We ran DFT-LDA on AsGeNPb (space group P3m1, #156) and found that its volume is 18.1 Å³/atom. We ran DFT (PBE) on ordered PbHf0.5Ti0.5O3 (space group P4mm, #99) and found that its lowest optical phonon at the zone centre (negative if imaginary) is 42.67 cm⁻¹, its mean electronic relative permittivity is 6.268, its long-wavelength refractive index (mean over directions) is 2.504 and its birefringence (extraordinary less ordinary index) is -0.090. Experimentally, unstrained O2Si (P3221) has a volume of 12.56 Å³/atom (diffraction). When O2Si (space group I-4, #82) (+1.5% equibiaxial strain in (110)) is calculated with non-SCC DFTB (tight binding), the volume is 15.3 Å³/atom. When ClHg2P (space group P3m1, #156) is calculated with PET-OMat-S (machine-learned potential), the energy of formation is -0.19 eV/atom.